Q: What does PBE0@PBE give for a sheet of In2SeS [R3m] (2 layers) (remark: doubtful)?
A: The IP is 6.80 eV.

Q: What does RPBE give for the (110) surface of Ti2TaAl3 [Pmmm] (4.6 Å film)?
A: The electronic density of states near the Fermi level (within about 0.2 eV) is 1.346 states/eV per atom.

Q: What does DFT (PBEsol) give for a thin (001)-oriented layer of AgCl (about 11 Å thick, with K for the outermost Ag)?
A: The calculated band-gap energy is 1.51 eV.

Task: estimate the DFT (PBE) result for corundum V2O3 (0001) [#167] (4.7 Å film) (remark: doubtful: it includes the strain energy of another functional's geometry).
Answer: specific surface energy 1.65 J m⁻²

Q: What does RPBE give for a thin (001)-oriented layer of FeB (about 7 Å thick)?
A: The calculated band-gap energy is 0.00 eV.

Q: What does rSCAN give for a two-dimensional structure of InGaSSe [#160] (3 layers)?
A: The average electron effective mass is 0.18 mₑ.

Q: What does DFT (r2SCAN) give for a Mn dopant on a Ru site in half-Heusler TaRuSb (1 in 8)?
A: The energy of substitution is 1.47 eV.

Q: What does DFT (PBEsol) give for a P dopant on a Te site in Pb2STe [#166] (1 in 7)?
A: The energy of substitution is 1.59 eV.

Q: What does DFT (PBE) give for the (100) surface of PdAg3 [I4/mmm] (10.3 Å film)?
A: The calculated band-gap energy is 0.00 eV.

Task: estimate the DFT (PBEsol) result for a neutral Cu interstitial in MoSi3C4 [#156] (32-atom cell, from the pure elements).
Answer: formation energy 2.43 eV

Q: What does DFT-LDA give for a sheet of WTe2 [Pmn21] (1 layer)?
A: The work function φ is 3.90 eV.
In the lab, WTe2 (Pmn21) shows a work function of 4.9 eV ((001) face, laser ARPES).

Q: What does optB88-vdW give for the (001) surface of Ag2Cd [Immm] (4.5 Å film)?
A: The work function φ is 4.46 eV.

Task: estimate the DFT (PBE) result for a neutral P-on-Al antisite (site 2 of 5) in GaAl5PAs5 [P3m1] (36-atom cell, from the pure elements).
Answer: formation energy 1.46 eV

Task: estimate the PBE+D3(BJ) result for Pt3SSe5 [#8].
Answer: cell length a 11.59 Å, b-axis length 3.740 Å, lattice parameter c 8.060 Å, mass density 9.634 g/cc, mean NN distance 2.486 Å and β (conventional cell) 92.63 deg

Task: estimate the r2SCAN+D3(BJ) result for a Br dopant on a Se site (site 1 of 4) in MoSeTe [#6] (1 in 8).
Answer: energy of substitution -0.35 eV

Q: What does DFT (r2SCAN) give for As substituting for Pb (6-fold site) in Pd3Pb2S2 [R-3m] (12.5% As)?
A: The calculated E_LUMO − E_HOMO is 0.000 eV.